| Compound | Symmetry | System | Method | Mean atomic volume [Å³/atom] | lab value |
|---|---|---|---|---|---|
| GaB2P3 | P3m1, No. 156 | biaxially strained by -1.6% in the (0001) plane | r²SCANh | 13.9 | - |
| Si2Ge3 | Imma, No. 74 | - | r²SCAN | 21.6 | - |
| CaZn3SeTe3 | R3m, No. 160 | biaxially strained by -1.6% in the (0001) plane | GGA-PBEsol | 28.9 | - |
| Co2Al2Si | P-3m1, No. 164 | - | r²SCAN | 12.7 | - |
| W2SeS2Te | Cm, No. 8 | uniaxial strain ε = +0.5% along [001] | r²SCAN+rVV10 | 20.8 | - |
| MgZnS2 | I-42d | - | r²SCAN+D3(BJ) | 20.8 | - |
| LaLiBi2 | P4/nmm | - | r²SCAN | 28.8 | - |
| B3GaP4 | P3m1, No. 156 | - | GGA-PBEsol | 13.4 | - |
| Mn3Fe | Pm-3m | - | LDA | 10.0 | - |
| LaNi2P2 | I4/mmm | at 7.5 GPa | optB88-vdW | 15.0 | LaNi2P2 (I4/mmm) at ambient pressure: volume 15.47 Å³/atom (diffraction) |
| Y2LuAlO6 | R-3, No. 148 | biaxially strained by -1% in the (10-10) plane | SevenNet-l3i5+D3(BJ) (machine-learned potential) | 11.9 | - |
| cubic MgRbCl3 | - | - | TPSS | 25.7 | MgRbCl3 (P63/mmc): volume 25.54 Å³/atom (diffraction) |